Calculated properties

DFT (PBEsol) predicts that AlBN2(11-20) surface (R3m, rhombohedral) (8.5 Å thick film) has a computed VBM–CBM gap of 2.40 eV.

HISS gives Mo2RhNi(110) surface (Pmmm, orthorhombic) (8.8 Å thick film) a computed VBM–CBM gap of 0.00 eV.

HSE12s predicts that NaLaTiO4(100) surface (P4/nmm, tetragonal) (5.6 Å thick film) has a computed VBM–CBM gap of 4.12 eV.

MS2 predicts that ScAsTe (Pnma) has a computed VBM–CBM gap of 0.26 eV.

HSE06 hybrid DFT predicts that a (10-10) slab of ZnCN2 (zinc cyanamide) (R-3m, rhombohedral) (9.3 Å thick film) has a computed VBM–CBM gap of 2.14 eV. Experimentally, bulk ZnCN2 (I-42d) has a band gap of 4.32 eV (indirect gap).

DFT (PBEsol) predicts that ScW(110) surface (P4/nmm, tetragonal) (9.1 Å thick film) has a computed VBM–CBM gap of 0.00 eV.

r2SCAN meta-GGA gives Mg2Sc6N (Fm-3m, cubic) a computed VBM–CBM gap of 0.00 eV.

rev-vdW-DF2 predicts that Li2Y2I5Br3 (Cm) has a computed VBM–CBM gap of 2.20 eV.

HISS predicts that Sc4IrCu2Al (R-3m, rhombohedral) has a computed VBM–CBM gap of 0.00 eV.

HSE06+D3 gives a two-dimensional (2D) nanosheet of SiSe2 (silicon diselenide) (P-4m2, tetragonal) (2-layer) a computed VBM–CBM gap of 2.03 eV. Measurements on bulk SiSe2 (phase not stated) find a band gap of 2.4 eV.

HSE06 hybrid DFT gives Ba4Mg5Y(110) surface (P4/mmm, tetragonal) (5.8 Å thick film) a computed VBM–CBM gap of 0.00 eV.

DFT (PBEsol) predicts that Pt2NiCu3 (C2/m) has a computed VBM–CBM gap of 0.00 eV.

HSE06 hybrid DFT gives Ga2Al3Sb2P3 (Cm) a computed VBM–CBM gap of 1.29 eV.

HISS predicts that the (101) surface of Cu2ZrF8 (I422) (4.7 Å film) has a computed VBM–CBM gap of 5.93 eV.

HSE06 hybrid DFT gives PtNi2Sn4(10-11) surface (R-3m, rhombohedral) (10.7 Å thick film) a computed VBM–CBM gap of 0.00 eV.

AM05 gives TiNb2Ru3(11-20) surface (P-3m1, trigonal) (4.4 Å thick film) a computed VBM–CBM gap of 0.00 eV.